First-principles data

DFT-r2SCAN gives tetragonal PrRhSi (P4/nmm) (remark: 4f moments left out) a net magnetic moment μ of 0.09 μB/atom.
DFT-PBEsol predicts that rhombohedral CrRu2In (R-3m) (remark: not the ground state) has a net magnetic moment μ of 0.00 μB/atom.
rSCAN predicts that trigonal ordered VS1.5Te0.5 (P3m1) (lattice fixed to that of Ge2S3Te) has a net magnetic moment μ of 0.39 μB/atom.
DFT (LDA) gives NiO (Fm-3m) (remark: not the ground state) a net magnetic moment μ of 0.00 μB/atom.
TPSSh predicts that Mn2OSe (I-42d) (remark: not the ground state) has a net magnetic moment μ of 2.50 μB/atom.
DFT-PBEsol predicts that paramontroseite VO2 (Pnma) has a net magnetic moment μ of 0.33 μB/atom.
DFT-r2SCAN gives tetragonal Y4MnFeZn2C2 (I4/mmm) a net magnetic moment μ of 0.19 μB/atom.
DFT-PBEsol predicts that tetragonal MoVFeAl (P4mm) (lattice fixed to that of MoMnFeAl) has a net magnetic moment μ of 0.45 μB/atom.
DFT-HSE06 gives TaV2N3 (P4/mmm) (on the lattice of TaNb2N3) a net magnetic moment μ of 0.58 μB/atom.
LDA+U predicts that trigonal NaFeO6Cl (P312) has a net magnetic moment μ of 0.22 μB/atom.
DFT-PBEsol gives cubic Fe2CoSn (F-43m) a net magnetic moment μ of 1.32 μB/atom.
When MnGe (cubic B20 (FeSi type), P213) is measured, the saturation moment per atom is 1 μB (ceramic, high-field magnetisation). DFT-r2SCAN gives MnGe (P6/mmm) a net magnetic moment μ of 1.10 μB/atom.
optB86b-vdW predicts that tetragonal ScZrCuZn (P4mm) has a net magnetic moment μ of 0.12 μB/atom.
DFT-r2SCAN predicts that monoclinic Zr2CrMn2Fe (C2/m) (remark: doubtful) has a net magnetic moment μ of 0.66 μB/atom.
Measurements on MnCo2Al (Fm-3m) find a saturation moment per atom of 1.002 μB (polycrystal, 4.2 K, magnetisation at 70 kOe). DFT-r2SCAN gives L21 MnCo2Al a net magnetic moment μ of 1.04 μB/atom.
HISS predicts that monoclinic V2CdCl6 (C2/m) (remark: not the ground state) has a net magnetic moment μ of 0.67 μB/atom.